monoclinic ScAlO$_3$ [Cc] | BLYP | m$_e$* 0.67 m₀
orthorhombic EuZnSe$_2$ [Pnma] | PBE+U | largest local spin magnetic moment μ$_{spin}$ 6.740 μB
orthorhombic ordered Cu$_3$Al$_{0.5}$Ga$_{0.5}$ [Pmm2], under 5 GPa pressure | r²SCAN+D3(BJ) | electronic DOS in a window of about ±0.2 eV centered on the Fermi energy 0.288 states/eV per atom
monoclinic BiSb$_3$Se$_2$Te$_4$ [Cm], (001)-plane biaxial strain: +0.8% | RPBE | calculated direct band gap 0.225 eV
NaCl [P63mc], on the lattice of AgCl | HSE06 | calculated direct band gap 6.422 eV [measured: unstrained NaCl (Fm-3m): band gap = 8.5 eV]
monoclinic K$_2$Sb$_4$S$_7$ [C2/c] | r2SCAN | formation energy from the elements -0.7 eV/atom
high quartz (SiO$_2$), (0001)-plane biaxial strain: -3% | non-SCC DFTB (tight binding) | energy relative to the unstrained structure 10.06 meV/atom | ⟨σ$_∥$⟩ (tension positive) -4.099 GPa
hexagonal Ni$_3$Pd [P6$_3$/mmc] | PBE | volume 12 Å3/atom
monoclinic Li$_2$Ag$_3$In$_3$ [Cm] | PBE | volume 19 Å3/atom
trigonal Nb$_2$C [P-3m1] | PBEsol | volume 14 Å3/atom
wurtzite Si$_{0.5}$Ge$_{0.5}$ | r2SCAN | volume 21 Å3/atom
hexagonal Au$_2$AgSn [P-6m2], +1.6% equibiaxial strain in (0001), other strain components zero | BLYP | electronic DOS in a window of about ±0.2 eV centered on the Fermi energy 0.477 states/eV per atom | average Fermi velocity 7.574 10⁵ m/s | energy relative to the unstrained structure 3.405 meV/atom | ⟨σ$_∥$⟩ (tension positive) 1.512 GPa
half-Heusler ScNiBi [F-43m] | CHGNet 0.3.0 (machine-learned potential) | G$_{Hill}$ 13.42 GPa | Young's modulus E in the Hill approximation 38.36 GPa | elastic stiffness coefficient c$_{11}$ 114.5 GPa | elastic stiffness coefficient c$_{12}$ 77.86 GPa | elastic stiffness coefficient c$_{44}$ 10.88 GPa | Voigt-Reuss-Hill Poisson ratio ν$_{VRH}$ 0.429
orthorhombic BaCl$_2$ [Pnma], -2.25% equibiaxial strain in (100), other strain components zero | PBEsol | calculated direct band gap 4.726 eV
triclinic Mn$_6$SbCoO$_{12}$ [P1] | PBE+U | volume 11 Å3/atom
orthorhombic InBAsP [Pmn2$_1$] | PET-OMat-S (machine-learned potential) (remark: without LO-TO splitting) | ω$_{max}$(Γ) 655 cm-1